Calculated properties

- Cu2HfP2 (11-20) surface (space group #164), d_slab = 9.4 Å: DFT (PBEsol) density of states within about 0.2 eV of the Fermi level 0.191 states/eV per atom
- orthorhombic GdAlO3, Cd_Al, substitution level 1/8: DFT (r2SCAN) net spin moment of the cell 57 μB, largest spin moment on one atom 6.928 μB
- InSbTe2S (space group #8): DFT-LDA volume 28.2 Å³/atom
- Li14P2N6O3 (space group #147), Va_N[0], 25 atoms/cell: DFT (r2SCAN) largest shift of a host atom 0.182 Å
- In7GaAs4Sb4 (space group Pm): DFT (r2SCAN) lattice constant a 7.706 Å, lattice constant b 4.436 Å, lattice constant c 14.75 Å
- Pb3Se2Te (space group P2/m), (110) surface, 3.8 Å film: DFT-LDA ionization energy 4.26 eV
- MnAu2Ag6 (space group #12): r2SCAN+rVV10 volume 16.8 Å³/atom
- Ba3Y4O9 (space group #146): SCAN computed band gap 3.88 eV; vs experimental value: band gap = 5.59 eV (powder, diffuse reflectance)